Calculated properties

Crystal & Symmetry & Case & Functional & Remark & Result & measured \\
\hline
TiVW & P4/nmm, tetragonal & - & DFT (PBEsol) & - & bulk modulus B 181 GPa & - \\
Li₃NbSe₃Te & R3m, rhombohedral & - & PET-OMAD-S (machine-learned potential) & - & mean atomic volume 30.5 Å3/atom & - \\
Ge₂Si & I4̄m2, tetragonal & - & PET-OMAD-S (machine-learned potential) & - & mean atomic volume 21.7 Å3/atom & - \\
AgRhCu3 & P2/m & - & DFT-LDA & doubtful: it includes the strain energy of another functional's geometry & formation enthalpy 0.20 eV/atom & - \\
Sc₂Ir₃Zn & P3̄m1, trigonal & - & r2SCAN meta-GGA & - & ρλ along the c-axis 12.00 10⁻¹⁶ Ω m² & - \\
CaTaNO₂ & P4mm, tetragonal & - & r2SCAN meta-GGA & doubtful & reciprocal of the direction-averaged inverse hole effective mass 0.721 m_0 & - \\
BaCaIn₂AsP & C2/m, monoclinic & - & r²SCAN+SOC & doubtful & electron band mass 0.18 m_0 & - \\
SrCa₂SSe₂ & Immm, orthorhombic & - & PET-MAD-S 1.6 (machine-learned potential) & - & polycrystalline shear modulus in the Voigt-Reuss-Hill approximation 34.45 GPa; Young's modulus (Voigt–Reuss–Hill average) 84.41 GPa; Voigt-Reuss-Hill Poisson ratio ν_VRH 0.225; speed of sound (longitudinal, polycrystalline) 5.113 km s⁻¹; polycrystalline transverse sound velocity 3.045 km s⁻¹; θ_D from the mean sound velocity 336.0 K & - \\
hexagonal diamond Si & P63/mmc & - & DFT-LDA & - & mean atomic volume 19.7 Å3/atom & Si (Fd-3m): volume = 20.02 Å³/atom (298 K, diffraction) \\
Ca₂Os₂Si₂C & C2/m, monoclinic & - & HSE06 hybrid DFT & - & polycrystalline transverse sound velocity 3.099 km s⁻¹; θ_D from the mean sound velocity 395.4 K & - \\
wurtzite ZnO & P63mc & +1.5% shear strain between [0001] and [11-20] & DFT (PBEsol) & - & energy relative to the unstrained structure 0.306 meV/atom; stress in shear 0.544 GPa & - \\
MgCd3OTe3 & Pm & - & r2SCAN meta-GGA & - & D_calc 5.478 g/cc; mean distance to the closest neighbouring atom 2.456 Å; a-axis length 7.328 Å; unit-cell parameter b 4.406 Å; c-axis lattice parameter 7.419 Å; cell angle beta (conventional cell) 105.8 ° & - \\